Computed values

compound  space group  system  theory  calculated energy band gap [eV]  measured
Au2Al2Se3S  Pm  -  DSH  3.02  -
Be2CdS2Se  Imm2  +0.8% uniaxial strain along [100]  HSE06 hybrid DFT  2.74  -
BaSnO3  C2/m  on the lattice of PbSnO3  HSE06 hybrid DFT  4.13  BaSnO3 (cubic): band gap 2.95 eV (single crystal, indirect, undoped, optical absorption)
magnesium mercury oxide Mg5HgO6  P-3m1  -  DFT (PBEsol)  1.43  -
ordered GaP0.4As0.6  I-4m2  -  vdW-DF2  0.00  GaP0.4As0.6 (alloy, F-43m): band gap 1.91 eV (300 K)
magnesium tin chloride MgSnCl6  R-3  -  HSE06 hybrid DFT  3.67  -
D03 Fe3Ge  -  -  HSE06 hybrid DFT  0.00  -
HfCo2In intermetallic  Fm-3m  -  optB86b-vdW  0.00  -
cesium cadmium bismuth bromide CsCdBiBr6  P312  -  r2SCAN meta-GGA  3.97  -
KLiTe  Pnma  -  optPBE-vdW  2.60  -
NiAs-type CuSn  -  +1.2% biaxial strain in the (10-10) plane  DFT-LDA  0.00  -
HfZr2VN4  I4/mmm  on the lattice of HfZr2NbN4  r2SCAN meta-GGA  0.00  -
Nb2Au intermetallic  P4/nmm  -  HSE06 hybrid DFT  0.00  -
Ba2InAsO6  Fm-3m  -  HISS+SOC  3.02  -
ordered Mo2Si0.75Ge0.25  P422  -  HSE06 hybrid DFT  0.00  -
V3Mo3Au2 intermetallic  R32  on the lattice of V3Mo3Ni2  HSE06 hybrid DFT  0.00  -
RuCuZn intermetallic  P4/nmm  on the lattice of RuCuAl  HSE06 hybrid DFT  0.00  -
aluminum tin oxide Al2Sn4O11  P-1  -  HSE06+D3(BJ)  3.90  -
In3NP2  C222  -  optB86b-vdW  0.00  -
AgCu4 intermetallic  I4/m  -  HSE06 hybrid DFT  0.00  -
lithium magnesium bismuth oxide Li3Mg2BiO6  C2/m  -  HSE06 hybrid DFT  3.91  -
CoK2F2Br2  C2/m  -  r2SCAN+rVV10  1.60  -
ordered Si1.5Ge0.5C3  Cm  +1.5% biaxial strain in the (100) plane  DFT (PBEsol)  0.46  -
rhombohedral BTO  -  +1% biaxial strain in the (10-10) plane  HSE06 hybrid DFT  3.76  unstrained BaTiO3 (P4mm): band gap 3.2 eV